formula; symmetry; theory; remark; Vickers hardness HV from an empirical formula [GPa]; aggregate compressional wave velocity VP [km s⁻¹]; polycrystalline transverse sound velocity [km s⁻¹]; ΘD (elastic) [K]; measured
zinc-blende GaP; -; GFN1-xTB (tight binding); -; 5.959; 5.718; 3.261; 382.0; Knoop hardness = 950 kgf/mm² (zinc-blende), longitudinal speed of sound = 6.33 km/s, transverse speed of sound = 3.75 km/s, Debye temperature = 446 K (300 K)
α-Ge; -; MACE-MPA-0 (machine-learned potential); -; 6.403; 5.019; 2.867; 331.7; microindentation hardness = 7.644 GPa, longitudinal speed of sound = 5400 m/s (low frequency), transverse speed of sound = 3.1 km/s (293 K), Debye temperature = 360 K (diamond, mean value)
InAs; Pa-3, no. 205; r2SCAN+rVV10; -; 4.714; 4.061; 2.260; 253.7; InAs (F-43m): Knoop hardness = 380 kgf/mm² (25 g load, orientation-dependent), longitudinal speed of sound = 4.2 km/s, transverse speed of sound = 2.35 km/s, Debye temperature = 249 K (bulk value)
zinc-blende InSb; F-43m; LDA; -; 3.436; 3.632; 1.977; 203.2; Knoop hardness = 2.2 GPa, longitudinal speed of sound = 3.66 km/s (298 K), transverse speed of sound = 1.91 km/s (293 K), Debye temperature = 202 K
ordered GaSb0.25P0.75; P-43m, no. 215; GFN1-xTB (tight binding); -; 4.951; 5.080; 2.767; 318.9; -
ordered InSb0.75P0.25; P-43m, no. 215; LDA; doubtful; 2.883; 3.712; 1.839; 194.7; -
Si; Ia-3, no. 206; GGA-PBE; doubtful; 9.419; 8.122; 4.965; 617.9; "Debye temperature = 517 K (polycrystal, calorimetric, low-temperature heat capacity); Si (Fd-3m): microindentation hardness = 1150 kgf/mm², transverse speed of sound = 5.41 km/s; Si (cubic, Fd-3m): longitudinal speed of sound = 9 km/s"
zinc-blende GaSb; F-43m; GGA-PBEsol; -; 4.564; 4.066; 2.366; 253.1; Knoop hardness = 450 kgf/mm² (300 K), longitudinal speed of sound = 4.3 km/s, transverse speed of sound = 2.52 km/s, Debye temperature = 266 K (zincblende, 300 K)
ordered In0.75Ga0.25Sb; P-43m, no. 215; GGA-PBE; doubtful; 2.244; 3.294; 1.664; 170.0; -
diamond (C); -; GFN1-xTB (tight binding); -; 76.75; 18.36; 11.91; 2195; Vickers hardness = 96 GPa, longitudinal speed of sound = 18000 m/s (diamond), transverse speed of sound = 12.8 km/s (diamond), Debye temperature = 1860 K (diamond, 3-layer polytype, calorimetric, fitted where Cm = half of 3R)
SnC7; P-43m; PET-OMAD-S+D3(BJ) (machine-learned potential); -; 29.96; 10.13; 6.085; 1008; -
In4PN3; P-43m, no. 215; GGA-PBE; -; 6.211; 5.061; 2.633; 331.0; -
Ga4Sb3P; P-43m; WC; -; 5.003; 4.365; 2.519; 278.1; -
ordered Sn0.625Ge0.375; P-43m, no. 215; GGA-PBE; -; 3.883; 3.816; 2.203; 229.9; -
InN; F-43m; GGA-PBE; -; 7.603; 5.266; 2.776; 363.9; "InN (P63mc): nanoindentation hardness = 8.8 GPa (295 K, nanoindentation on the basal faces); InN (wurtzite, P63mc): Debye temperature = 660 K (calorimetric, calorimetry)"
ordered Al0.75Ga0.25P; P-43m, no. 215; GFN1-xTB (tight binding); -; 5.165; 6.278; 3.607; 427.8; -
ordered Sn0.125Ge0.875; P-43m, no. 215; GGA-PBE; -; 5.855; 4.558; 2.751; 308.0; -
Ge5C3; P-43m, no. 215; GFN1-xTB (tight binding); -; 10.29; 6.252; 3.549; 473.1; -
InB3As4; P-43m, no. 215; RPBE+D3; doubtful; 8.978; 5.673; 3.340; 425.2; -
zinc-blende SiGe; F-43m; GFN1-xTB (tight binding); -; 5.885; 5.958; 3.284; 382.4; -
gamma-Ge3N4; Fd-3m; PET-OMat-S (machine-learned potential); -; 24.03; 8.152; 5.007; 757.7; Vickers hardness = 28 GPa (γ, spinel)
zinc-blende InP; F-43m; SevenNet-0 (machine-learned potential); -; 4.688; 4.668; 2.603; 289.7; microindentation hardness = 430 kgf/mm² (zinc blende, 20 g load, PMT-3 microhardness tester), longitudinal speed of sound = 5.13 km/s (zincblende, 300 K), transverse speed of sound = 3.1 km/s (zincblende, 300 K), Debye temperature = 321 K
ordered AlSb0.25P0.75; P-43m, no. 215; PET-MAD-S 1.6 (machine-learned potential); -; 6.153; 6.437; 3.708; 433.6; -
B4N3P; P-43m, no. 215; PET-OMAD-S (machine-learned potential); -; 36.01; 13.46; 8.502; 1435; -